Formula & Symmetry & Method & Result \\
\hline
monoclinic NiTaO$_{4}$ & P2/c & a Pourbaix diagram (r²SCAN+U, with tabulated energies of ions and oxides) & largest share of its atoms other than O and H that dissolve or leave as gas at pH 0 from 1.23 to 1.8 V 50 %; volume of the solids with oxygen that it turns into where it is least stable at pH 0 from 1.23 to 1.8 V, over its own 0.7; largest driving force to decompose in water at pH 0 from 1.23 to 1.8 V 0.23 eV per atom \\
BiMnTeO6 & C2 & a Pourbaix diagram (r²SCAN+U, with tabulated energies of ions and oxides) & largest share of its atoms other than O and H that dissolve or leave as gas at pH 0 from 1.23 to 1.8 V 100 %; volume of the solids with oxygen that it turns into where it is least stable at pH 0 from 1.23 to 1.8 V, over its own 0.4; largest driving force to decompose in water at pH 0 from 1.23 to 1.8 V 0.13 eV per atom \\
triclinic MnNbO$_{4}$ & P$\bar{1}$ & a Pourbaix diagram (r²SCAN+U, with tabulated energies of ions and oxides) & largest share of its atoms other than O and H that dissolve or leave as gas at pH 0 from 1.23 to 1.8 V 50 %; volume of the solids with oxygen that it turns into where it is least stable at pH 0 from 1.23 to 1.8 V, over its own 0.6; largest driving force to decompose in water at pH 0 from 1.23 to 1.8 V 0.24 eV per atom \\
triclinic BiMnVO$_{5}$ & P$\bar{1}$ & a Pourbaix diagram (r²SCAN+U, with tabulated energies of ions and oxides) & largest share of its atoms other than O and H that dissolve or leave as gas at pH 0 from 1.23 to 1.8 V 67 %; volume of the solids with oxygen that it turns into where it is least stable at pH 0 from 1.23 to 1.8 V, over its own 0.4 \\
MnWO₄ & P2/c & a Pourbaix diagram (r²SCAN+U, with tabulated energies of ions and oxides) & largest share of its atoms other than O and H that dissolve or leave as gas at pH 0 from 1.23 to 1.8 V 50 %; volume of the solids with oxygen that it turns into where it is least stable at pH 0 from 1.23 to 1.8 V, over its own 0.8; largest driving force to decompose in water at pH 0 from 1.23 to 1.8 V 0.35 eV per atom \\
monoclinic MnHfO$_{4}$ & P2/c & a Pourbaix diagram (r²SCAN+U, with tabulated energies of ions and oxides) & largest share of its atoms other than O and H that dissolve or leave as gas at pH 0 from 1.23 to 1.8 V 100 %; volume of the solids with oxygen that it turns into where it is least stable at pH 0 from 1.23 to 1.8 V, over its own 0.0; largest driving force to decompose in water at pH 0 from 1.23 to 1.8 V 0.17 eV per atom \\